According to DD-RSH-CAM, γ-Si3N4 (on the r2SCAN structure) has a theoretical smallest valence-to-conduction band separation at the same k-point of 5.43 eV. Experimentally, it has a band gap of 5.05 eV.
According to B3LYP, chalcopyrite CuFeS2 (on the r2SCAN structure) has a theoretical smallest valence-to-conduction band separation at the same k-point of 1.90 eV. In the lab, CuFeS2 (I-42d) shows a smallest direct gap of 0.76 eV (film, spectroscopic ellipsometry).